Calculated properties

When Rb2DyYS4 (P2/m) is calculated with r2SCAN+rVV10 (remark: 4f levels left out), the theoretical smallest valence-to-conduction band separation at the same k-point is 2.62 eV.

When AgMgCl4 (P21/c) is calculated with DFT-HSE06, the theoretical smallest valence-to-conduction band separation at the same k-point is 1.53 eV.

When Li3CrPu3S8 (R-3m) is calculated with DFT-HSE06, the theoretical smallest valence-to-conduction band separation at the same k-point is 1.14 eV.

We ran DFT-r2SCAN on BaPbPdF6 (Aea2) and found that its theoretical smallest valence-to-conduction band separation at the same k-point is 2.11 eV and its theoretical fundamental gap including spin–orbit effects is 2.00 eV.

We ran DFT-HSE06 on C24H28LiN8S4Sm (I-4) (remark: 4f levels left out) and found that its theoretical smallest valence-to-conduction band separation at the same k-point is 3.34 eV.

When CoSb(PO4)2 (P-1) is calculated with DFT-HSE06, the theoretical smallest valence-to-conduction band separation at the same k-point is 3.08 eV and the theoretical fundamental gap including spin–orbit effects is 3.03 eV.

When orthorhombic Lu2W3O12 is calculated with DFT-HSE06, the theoretical smallest valence-to-conduction band separation at the same k-point is 6.29 eV, the theoretical fundamental gap including spin–orbit effects is 6.21 eV and the theoretical SOC-corrected minimum direct gap is 6.27 eV.

We ran DFT-HSE06 on YNi2SbO6 (R3) and found that its theoretical smallest valence-to-conduction band separation at the same k-point is 4.32 eV and its theoretical fundamental gap including spin–orbit effects is 4.22 eV.

We ran DFT-HSE06 on KCuScF6 (C2) and found that its theoretical smallest valence-to-conduction band separation at the same k-point is 4.95 eV.

We ran r2SCAN+rVV10 on SrLaAuTeSe2 (Cmcm) and found that its theoretical smallest valence-to-conduction band separation at the same k-point is 1.40 eV and its theoretical fundamental gap including spin–orbit effects is 1.34 eV.

We ran DFT-HSE06 on PuHCl4 (P-1) and found that its theoretical smallest valence-to-conduction band separation at the same k-point is 3.45 eV.

We ran DFT-HSE06 on Ba4Bi2S (C2/m) and found that its theoretical smallest valence-to-conduction band separation at the same k-point is 0.87 eV, its theoretical fundamental gap including spin–orbit effects is 0.44 eV and its theoretical SOC-corrected minimum direct gap is 0.44 eV.

When Sr3Al3N5 (P-1) is calculated with DFT-HSE06, the theoretical smallest valence-to-conduction band separation at the same k-point is 3.54 eV and the theoretical fundamental gap including spin–orbit effects is 3.36 eV.

We ran DFT-HSE06 on CsIn2MoF8 (P-1) and found that its theoretical smallest valence-to-conduction band separation at the same k-point is 3.57 eV.

We ran DFT-HSE06 on Ta3SBr7 (Cm) and found that its theoretical smallest valence-to-conduction band separation at the same k-point is 1.60 eV, its theoretical fundamental gap including spin–orbit effects is 1.58 eV and its theoretical SOC-corrected minimum direct gap is 1.60 eV.

When Mn2PtO6 (P321) is calculated with r2SCAN+U, the theoretical smallest valence-to-conduction band separation at the same k-point is 0.72 eV and the theoretical fundamental gap including spin–orbit effects is 0.62 eV.

We ran DFT-HSE06 on C12H8Cl2N4Ni (P21/c) and found that its theoretical smallest valence-to-conduction band separation at the same k-point is 3.58 eV.

When α-SnS is calculated with DFT-HSE06, the theoretical smallest valence-to-conduction band separation at the same k-point is 1.38 eV, the theoretical fundamental gap including spin–orbit effects is 0.66 eV and the theoretical SOC-corrected minimum direct gap is 1.33 eV. In the lab, it shows a smallest direct gap of 1.3 eV (alpha-SnS, orthorhombic Pnma, single crystal, 300 K, spectroscopic ellipsometry) and a band gap of 1.08 eV (orthorhombic).

We ran DFT-HSE06 on Sr2FeOsO6 (Fm-3m) and found that its theoretical smallest valence-to-conduction band separation at the same k-point is 2.15 eV.

We ran DFT-HSE06 on K2Ge3Te5 (C2/m) and found that its theoretical smallest valence-to-conduction band separation at the same k-point is 0.39 eV, its theoretical fundamental gap including spin–orbit effects is 0.28 eV and its theoretical SOC-corrected minimum direct gap is 0.35 eV.

When C22H16CoN14S2 (P-1) is calculated with r2SCAN+rVV10, the theoretical smallest valence-to-conduction band separation at the same k-point is 1.44 eV.

When Rb3Bi2ScSe6 (C2/m) is calculated with DFT-HSE06, the theoretical smallest valence-to-conduction band separation at the same k-point is 2.30 eV, the theoretical fundamental gap including spin–orbit effects is 1.69 eV and the theoretical SOC-corrected minimum direct gap is 1.76 eV.

When Tl2BaRuF8 (P2/m) is calculated with DFT-HSE06, the theoretical smallest valence-to-conduction band separation at the same k-point is 2.65 eV.

When BaSrPtO3 (C2/m) is calculated with DFT-HSE06, the theoretical smallest valence-to-conduction band separation at the same k-point is 2.16 eV, the theoretical fundamental gap including spin–orbit effects is 2.01 eV and the theoretical SOC-corrected minimum direct gap is 2.01 eV.

When CaPu2I6 (C2/m) is calculated with DFT-HSE06, the theoretical smallest valence-to-conduction band separation at the same k-point is 0.87 eV.

We ran GW (G₀W₀@r2SCAN) on normal spinel Mg2TiO4 and found that its theoretical smallest valence-to-conduction band separation at the same k-point is 7.42 eV, its Z_VBM is 0.77 and its renormalisation factor Z at the conduction-band minimum is 0.76.

We ran DFT-HSE06 on K3Y(BO3)2 (Pnnm) and found that its theoretical smallest valence-to-conduction band separation at the same k-point is 4.87 eV and its theoretical fundamental gap including spin–orbit effects is 4.87 eV.

We ran DFT-HSE06 on AgMg(SeO3)2 (C2/m) and found that its theoretical smallest valence-to-conduction band separation at the same k-point is 2.18 eV.

When C4H5O3F3 (C2) is calculated with DFT-HSE06, the theoretical smallest valence-to-conduction band separation at the same k-point is 7.04 eV and the theoretical fundamental gap including spin–orbit effects is 6.97 eV.

We ran DFT-HSE06 on C7H7N3O (P21/c) and found that its theoretical smallest valence-to-conduction band separation at the same k-point is 4.13 eV and its theoretical fundamental gap including spin–orbit effects is 4.13 eV.

We ran r2SCAN+rVV10 on AgSe2Br (P21/c) and found that its theoretical smallest valence-to-conduction band separation at the same k-point is 1.56 eV.

When CaLa2Se4 (Fd-3m) is calculated with DFT-HSE06, the theoretical smallest valence-to-conduction band separation at the same k-point is 3.05 eV and the theoretical fundamental gap including spin–orbit effects is 2.98 eV.